ordered W0.6Mo0.4 (space group I4/mmm) | DFT (PBEsol) (remark: doubtful) | average DOS within approximately ±0.4 eV of the Fermi level 0.529 states/eV per atom
Al2GaScO6 (space group R3) | DFT (LDA) (remark: doubtful) | m_h* (harmonic average over directions) 4.270 m₀
TiPN3 (space group Amm2) | DFT (r2SCAN) | calculated electronic band gap 0.89 eV
ordered Hf0.5Zr0.5S2 (space group C2/m), ultrathin sheet, 2 layers | optB88-vdW | calculated electronic band gap 1.09 eV
BaIr2P2 (space group I4/mmm) | rSCAN (remark: doubtful: it includes the strain energy of another functional's geometry) | ΔE_f -0.93 eV per atom
PdNiSi2 (space group P4mm) | DFT (PBEsol) | cell volume per atom 12.7 Å³ per atom
rock salt sodium bromide (space group Fm-3m) | DFT (PBE) | shear modulus (VRH average) 11.59 GPa | VRH Young's modulus 29.03 GPa | c11 39.56 GPa | c12 9.51 GPa | c44 9.73 GPa | Γ-point frequency of the computational cell's topmost phonon branch 136.6 cm-1 [measured: shear modulus = 11.6 GPa, Young's modulus = 28 GPa (cubic, 293 K, polycrystalline average calculated from single-crystal elastic data), C11 = 39.7 GPa (300 K), C12 = 10.01 GPa (300 K), C44 = 9.7 GPa (rock-salt, single crystal, 293 K)]
Al4MoTi (space group P2/m) | PET-OMat-S (machine-learned potential) | cell volume per atom 15.5 Å³ per atom
B2 RhAl (space group Pm-3m) | r2SCAN+SOC | average DOS within approximately ±0.4 eV of the Fermi level 0.278 states/eV per atom
ordered Mg0.25Cd0.25Zn0.5Te(010) slab (space group Cm), 6.6 Å film | LAK (remark: doubtful: it includes the strain energy of another functional's geometry) | surface energy σ 0.33 J m-2
C40 tantalum digermanide(0001) slab, 4.5 Å film | DFT (PBE) | average DOS within approximately ±0.2 eV of the Fermi level 0.625 states/eV per atom
Cd2SSe (space group P3m1), (11-20) surface, 4.2 Å film | MS2 | ionization potential 6.19 eV